{"compound": "YMg2SbO6", "space_group": "R3", "method": "PBEsol", "calculated band gap [eV]": 3.40}
{"compound": "LaScSe2O2", "space_group": "Aea2", "method": "HISS", "calculated band gap [eV]": 1.60}
{"compound": "NbIr3", "space_group": "Pm-3m", "system": "at 2 GPa", "method": "rSCAN", "calculated band gap [eV]": 0.00}
{"compound": "rock-salt SrS", "space_group": "Fm-3m", "method": "HSEsol", "calculated band gap [eV]": 3.33, "experiment": "band gap = 4.3 eV (rock salt, indirect)"}
{"compound": "monoclinic bismuth tantalate (BiTaO4)", "space_group": "P2/c, No. 13", "method": "HSE06", "calculated band gap [eV]": 3.89, "experiment": "BiTaO4 (P-1): band gap = 3.06 eV (powder, UV-vis diffuse reflectance)"}
{"compound": "rhombohedral potassium niobate (KNbO3)", "space_group": "R-3, No. 148", "method": "HSE03", "calculated band gap [eV]": 5.25}
{"compound": "rhombohedral CaSb2TiO6", "space_group": "R3, No. 146", "method": "DD-r2SCANH+SOC", "calculated band gap [eV]": 5.02}
{"compound": "LaGa3Al4", "space_group": "P4/mmm", "method": "N12", "calculated band gap [eV]": 0.00}
{"compound": "rhombohedral CdInPS", "space_group": "R3m, No. 160", "system": "-2.4% [0001] uniaxial strain", "method": "PBEsol0", "calculated band gap [eV]": 2.18}
{"compound": "monoclinic Sr2CdPAs", "space_group": "P2_1/m, No. 11", "method": "M05", "remark": "doubtful: a reported test of magnetic order or of stability may not show what is said of it", "calculated band gap [eV]": 2.42}
{"compound": "orthorhombic strontium hydride (SrH2)", "space_group": "Pnma, No. 62", "system": "with the lattice vectors of CaH2", "method": "DD-PBE0", "calculated band gap [eV]": 4.56}
{"compound": "hexagonal RhSn", "space_group": "P6_3/mmc, No. 194", "method": "SG4", "calculated band gap [eV]": 0.00}
{"compound": "Ba3SrGa4Si4", "space_group": "P-6m2", "system": "-2.25% uniaxial strain along [0001]", "method": "LDA", "calculated band gap [eV]": 0.00}
{"compound": "Cs2CaTe2", "space_group": "Ibam", "method": "HSE12", "calculated band gap [eV]": 3.19}
{"compound": "rhombohedral tantalum diselenide (TaSe2)", "space_group": "R-3m, No. 166", "system": "(0001) in-plane biaxial strain of +3%", "method": "optB88-vdW", "calculated band gap [eV]": 0.00, "experiment": "unstrained TaSe2 (phase not stated): band gap = 0 eV (a metal, no gap)"}
{"compound": "L11 PtCu", "space_group": "R-3m", "system": "+3% biaxial strain in the (11-20) plane", "method": "HSE03", "calculated band gap [eV]": 0.00}